Computed values

r²SCAN+rVV10 predicts that orthorhombic tungsten(IV) telluride has a heat of formation of -0.1 eV per atom. In experiments on it, the formation enthalpy is -38 kJ/mol (single crystal, 298.15 K, fluorine combustion calorimetry). r²SCAN gives Ti2TcPd5(010) (space group Pmmm) a surface energy of 2.1 J/m2. r²SCAN gives Mg2GeO4 (magnesium orthogermanate) (space group Fd-3m) a V/N of 10 Å3/atom. When Mg2GeO4 (Fd-3m) is measured, the volume is 10.01 Å³/atom (diffraction). r²SCAN gives NbIr3Au2(0001) (space group P-3m1) (slab: large) an Ead of H using r²SCAN of 0.23 eV. r²SCAN+rVV10 gives MgThN2 (space group R-3m) a density ρ of 8.05 g/cc, an energy above the convex hull of competing phases of 144 meV/atom and an atomization energy per atom of 5.82 eV per atom. HSE predicts that TlAsS2 (space group R-3) has a theoretical bandgap energy of 2.3 eV. When TlAsS2 (lorandite, P21/c) is measured, the band gap is 2.25 eV (single crystal, polarized optical spectroscopy). the study of a defect (r²SCAN+rVV10, along one configuration coordinate) predicts that Sb incorporated on the Te sublattice in ordered CdTe0.8Se0.2 (space group P3m1) has a Huang-Rhys factor of the defect of 9.6 and a room-temperature spectral width of the acceptor emission of 0.23 eV. r²SCAN gives Tl6WO12 (space group R-3) a magnetic moment of 0.0 μ_B/atom. r²SCAN predicts that Cs2LuYSi2S8 (space group C2) has a V/N of 29 Å3/atom. r²SCAN predicts that Y8Ga15Sb (space group P3m1) has a density ρ of 6.14 g/cc, an atomization energy per atom of 4.01 eV per atom and a total DOS at the Fermi energy of 0.331 per eV per atom. r²SCAN gives ZnGa5HfN7 (space group Cm) a bulk modulus B0 of 178 GPa. r²SCAN+rVV10 predicts that Be3(SH)2Se2 (space group Fdd2) has a V/N of 16 Å3/atom. HSE gives Sr2YTaO6 (strontium yttrium tantalate) (space group P21/c) a theoretical lowest direct bandgap of 5.53 eV. Measurements on it find an optical gap of 4.7 eV (at room temperature, from the onset of optical absorption). r²SCAN+rVV10 gives Ba3Ag4Bi4 (space group Immm) a density ρ of 8.55 g/cc, an energy above the convex hull of competing phases of 17 meV/atom, an atomization energy per atom of 3.32 eV per atom and a total DOS at the Fermi energy of 0.16 per eV per atom. r²SCAN gives the (021) surface of LiY2CuSe4 (space group Pmc21) (remark: may be polar) a surface energy of 0.5 J/m2. GGA-PBEsol predicts that Zr2Si3 (space group Pmmn) has a V/N of 17 Å3/atom.